First-principles data

Compound, Symmetry, System, Theory, Remark, top zone-centre optical mode [cm-1], expt.
Cd5ZnSe2Te4, P3m1, -, PET-OMAD-S (machine-learned potential), without LO-TO splitting, 191, -
Cs2O8IBr, I-4m2, -, r2SCAN+D3(BJ)-ATM, without LO-TO splitting, 893, -
Ti2Sn3S7Se3, P3m1, uniaxial strain ∥ [11-20]: -0.75%, r2SCAN+D3(BJ), doubtful; without LO-TO splitting, 374, -
Pb3HgSeTe3, Amm2, -, PET-OMAD-S (machine-learned potential), without LO-TO splitting, 141, -
SiCl3, R-3, external pressure of 2 GPa, HSE06+D3, without LO-TO splitting, 637, -
RbKLiTiOF5, Imm2, -, GGA-PBEsol, without LO-TO splitting, 862, -
SiGeN2O, P1, (001) plane strained biaxially by +0.75%, PET-OMat-S (machine-learned potential), without LO-TO splitting, 912, -
GeSe, I4/mmm, external pressure of 2 GPa, r2SCAN+rVV10, without LO-TO splitting, 193, "GeSe (gamma, hexagonal layered, P63mc) at ambient pressure: highest zone-centre phonon = 269 cm⁻¹ (Raman spectroscopy)"